{"formula": "MoV4CAs4", "sg": "P3m1, #156", "xc": "PET-OMat-S (machine-learned potential)", "remark": "without LO-TO splitting", "highest Γ-point phonon frequency [cm⁻¹]": 522}
{"formula": "chalcopyrite zinc germanium arsenide", "sg": "I-42d, #122", "case": "-3% [001] uniaxial strain", "xc": "r2SCAN meta-GGA", "remark": "without LO-TO splitting", "highest Γ-point phonon frequency [cm⁻¹]": 279, "experiment": "unstrained ZnGeAs2 (I-42d): highest zone-centre phonon 276 cm⁻¹ (room-temperature micro-Raman)"}